DFT results

Calculations on Zn$_2$Mg$_3$O$_5$ in Immm with r2SCAN meta-GGA (remark: doubtful: it includes the strain energy of another functional's geometry) yield a formation enthalpy of -2.4 eV/atom.

With DFT (PBEsol), we obtain for tetragonal tungsten silicide (remark: doubtful: it includes the strain energy of another functional's geometry) a formation enthalpy of -0.4 eV/atom. As measured, WSi2 (I4/mmm) has a formation enthalpy of -22.4 kcal/mol (298 K).

With DFT (PBEsol), we obtain for L12 Pt3Ga in Pm-3m a formation enthalpy of -0.5 eV/atom. Experiment gives it a formation enthalpy of -165 kJ/mol, or -0.428 eV/atom (powder, direct synthesis calorimetry at 1373 K).

Calculations on Mg$_3$CdSeTe$_3$ in Pmm2 with DFT (PBEsol) yield a formation enthalpy of -0.8 eV/atom.